| Compound | Space group | Method | net magnetization [μ_B/atom] | experimental value |
|---|---|---|---|---|
| L10 FeNi | No. 123 | vdW-DF-cx | 1.58 | Fe0.5Ni0.5 (alloy, Fm-3m): saturation moment per atom 1.69 μB (experimental value quoted from Swartzendruber et al.) |